Simulation summary

## Cu2ZnSiS2Se2 (Fmm2), at 4 GPa
HSE06 hybrid DFT results
computed smallest direct gap: 2.165 eV

## ordered In0.5Al0.5BN2 (Pm, monoclinic), uniaxial ε_[001] = -2.25%, ε⊥ = 0
vdW-DF-cx results
computed smallest direct gap: 2.589 eV

## chalcopyrite silver aluminium selenide
HSE06 hybrid DFT results
computed smallest direct gap: 2.329 eV
expt.: band gap 2.55 eV (chalcopyrite)

## Ag2ZnSnS3Se (Cm, monoclinic)
GW (G0W0 from HSE06) results
computed smallest direct gap: 1.413 eV

## Rb4HIBr2 (P2/m, monoclinic)
HSE06 hybrid DFT results
computed smallest direct gap: 4.344 eV
shear modulus (Hill average): 5.88 GPa
Young's modulus (Hill average): 15.00 GPa
Poisson's ratio (Hill average): 0.275
longitudinal speed of sound in a polycrystal: 2.477 km/s
transverse speed of sound in a polycrystal: 1.380 km/s

## 2H-molybdenum ditelluride (P63/mmc, hexagonal), uniaxial ε_[0001] = -1.5%, ε⊥ = 0
DD-r2SCANH results
computed smallest direct gap: 1.319 eV
expt.: unstrained MoTe2 (P63/mmc): smallest direct gap 1.06 eV (spectroscopic ellipsometry)

## Mg2In2O5 (R3m, rhombohedral), under uniaxial strain of +1.5% in the [0001] direction
DD-r2SCANH results
computed smallest direct gap: 4.360 eV

## Pb2CdSnTe4 (R3m, rhombohedral), uniaxial ε_[0001] = +2%, ε⊥ = 0
TASK results
computed smallest direct gap: 1.504 eV

## Ga2AlBP4 (Amm2), -3% uniaxial strain along [010]
DD-RSH-CAM results
computed smallest direct gap: 1.627 eV

## K2SrPb2Se4 (C2/m, monoclinic)
TASK results
computed smallest direct gap: 1.948 eV

## KInCl4 (I-4, tetragonal)
GW (G0W0 from HSE06) results
computed smallest direct gap: 6.942 eV

## SO2 (sulphur dioxide) (Aea2, orthorhombic)
HSE06+D3 results
computed smallest direct gap: 5.178 eV